Computed values

Compound  Symmetry  Case  Theory  Volume [Å3/atom]  measured
Pb2TeS  R-3m  -  PET-OMat-S (machine-learned potential)  31  -
Sc3Co2Ge3  Cmcm  +2% biaxial strain in the (001) plane  PBEsol  16  unstrained Sc3Co2Ge3 (Cmcm): volume 16.76 Å³/atom (diffraction)
trigonal SnSi2  P3m1, #156  -  GFN1-xTB (tight binding)  25  -
B2 ruthenium monoaluminide  -  uniaxial strain ε = -2.4% along [110]  PBEsol  13  unstrained RuAl (Pm-3m): volume 13.39 Å³/atom (diffraction)
hexagonal tin monocarbide (SnC)  P63mc, #186  -  PBEsol  16  -
trigonal TaWSi2C4  P3m1, #156  -  PBE  12  -
TiSiO4  Cmmm  -0.75% uniaxial strain along [100]  rigid-ion Morse (force field)  9  -
tetragonal Ca2LaCP  P4mm, #99  +0.75% (001) biaxial strain  PBEsol  25  -